Calculations on PtSe in P4$_{2}$/mmc with r²SCAN yield an average volume per atom of 21.6 A^3/atom.
Calculations on Y$_{3}$ThAs$_{4}$ in Cmmm with r2SCAN+rVV10 yield an average volume per atom of 25.1 A^3/atom.
With r2SCAN+rVV10, we obtain for chalcopyrite LiInS2 in I-42d an average volume per atom of 22.4 A^3/atom. As measured, LiInS2 (Pna21) has a volume of 22.43 Å³/atom (diffraction).
Calculations on Ti3Mo2Si3 in Amm2 with r2SCAN+rVV10 yield an average volume per atom of 14.7 A^3/atom.